DFT results

* intermetallic NbRuPtIr (P4mm): DFT (LDA) V/N 14.8 Å³/atom
* calcium carbodiimide (R-3m), (0001) biaxial strain, ε = +1.5%: DFT-r2SCAN V/N 14.9 Å³/atom [expt.: unstrained CaCN2 (R-3m): volume 14.54 Å³/atom (diffraction)]
* RuNi (R-3m): DFT-r2SCAN V/N 12.2 Å³/atom
* graphite (carbon) (P63/mmc), (0001) biaxial strain, ε = -0.5%: r²SCAN+rVV10 V/N 8.6 Å³/atom [expt.: unstrained C (P63/mmc): volume 8.82 Å³/atom (diffraction)]
* InSbNAs (P3m1): DFT (LDA) V/N 21.8 Å³/atom
* RuO2 (P42/mnm), +0.5% uniaxial strain along [001]: DFT-r2SCAN V/N 10.4 Å³/atom [expt.: unstrained RuO2 (P42/mnm): volume 10.46 Å³/atom (diffraction)]
* SnSi3 (P3m1), -2.4% biaxial strain in the (0001) plane: DFT-r2SCAN V/N 22.5 Å³/atom
* zinc-blende cadmium(II) sulfide, at 0.5 gigapascals: PET-MAD-S 1.6 (machine-learned potential) V/N 25.2 Å³/atom [expt.: CdS (F-43m) at ambient pressure: volume 24.81 Å³/atom (diffraction)]
* hexagonal cadmium(II) telluride: MACE-MPA-0 (machine-learned potential) V/N 36.9 Å³/atom [expt.: CdTe (F-43m): volume 34.01 Å³/atom (diffraction)]
* cubic lutetium dihydride, (001) biaxial strain, ε = +2.25%: PET-MAD-S 1.6 (machine-learned potential) V/N 10.7 Å³/atom [expt.: unstrained LuH2 (Fm-3m): volume 10.62 Å³/atom (diffraction)]
* rock-salt scandium monoarsenide: DFT-r2SCAN V/N 20.5 Å³/atom [expt.: volume 20.39 Å³/atom (diffraction)]
* sodium plumbite (I4/mmm): SevenNet-l3i5 (machine-learned potential) V/N 16.3 Å³/atom
* Ti2CS (P63/mmc), at 2.5 gigapascals: DFT (LDA) V/N 11.7 Å³/atom [expt.: Ti2CS (P63/mmc) at ambient pressure: volume 12.49 Å³/atom (diffraction)]
* disodium telluride (Fm-3m), (001) biaxial strain, ε = -2.4%: WC V/N 31.2 Å³/atom [expt.: unstrained Na2Te (Fm-3m): volume 32.60 Å³/atom (diffraction)]
* lithium calcium fluoride (LiCaF3) (Pm-3m): DFT (LDA) V/N 9.7 Å³/atom
* intermetallic WV2Ru (Fm-3m): PET-OMAD-S (machine-learned potential) V/N 13.6 Å³/atom
* aluminium nitride, (0001) biaxial strain, ε = -1%: DFT-PBE V/N 10.5 Å³/atom [expt.: unstrained AlN (P63mc): volume 10.43 Å³/atom (diffraction)]
* HfSiC2 (R3m), (0001) biaxial strain, ε = +0.5%: DFT (LDA) V/N 12.8 Å³/atom
* famatinite-type InGa3P4: DFT-PBEsol V/N 21.3 Å³/atom
* lithium carbodiimide (I4/mmm): DFT-r2SCAN V/N 11.6 Å³/atom [expt.: volume 11.78 Å³/atom (diffraction)]
* β-cristobalite silicon dioxide (I-42d), at 2 gigapascals: DFT-r2SCAN V/N 13.9 Å³/atom [expt.: SiO2 (P3121) at ambient pressure: volume 12.56 Å³/atom (diffraction)]
* GaBAs2 (P-4m2), -2.4% uniaxial strain along [110]: PET-MAD-S 1.6 (machine-learned potential) V/N 17.7 Å³/atom
* GeSiC2 (P-4m2): DFT-PBE V/N 11.3 Å³/atom
* TiTaCu2 (P-6m2): SevenNet-0 (machine-learned potential) V/N 15.3 Å³/atom
* zinc-blende aluminium phosphide (F-43m): SCAN V/N 20.4 Å³/atom
* intermetallic NbPt (P63/mmc): r²SCAN+SOC V/N 18.9 Å³/atom
* cubic lanthanum dihydride, (001) biaxial strain, ε = +0.5%: DFT-PBEsol V/N 14.7 Å³/atom [expt.: unstrained LaH2 (Fm-3m): volume 15.09 Å³/atom (diffraction)]
* B3N2As (I-4m2): PET-MAD-S 1.6 (machine-learned potential) V/N 8.0 Å³/atom
* RhO2 (P42/mnm), -3% biaxial strain in the (110) plane: DFT-PBE V/N 10.2 Å³/atom
* double perovskite Ba2MgWO6 (Fm-3m), at 5 GPa: DFT-PBEsol V/N 12.8 Å³/atom [expt.: Ba2MgWO6 (Fm-3m) at ambient pressure: volume 13.32 Å³/atom (diffraction)]
* Ba (Im-3m), at 6 GPa: DFT-PBEsol V/N 39.0 Å³/atom [expt.: Ba (Im-3m) at ambient pressure: volume 63.44 Å³/atom (300 K, diffraction)]
* molybdenum monophosphide (P-6m2), at 4 gigapascals: PET-OMAD-S (machine-learned potential) V/N 13.8 Å³/atom [expt.: MoP (P-6m2) at ambient pressure: volume 14.35 Å³/atom (diffraction)]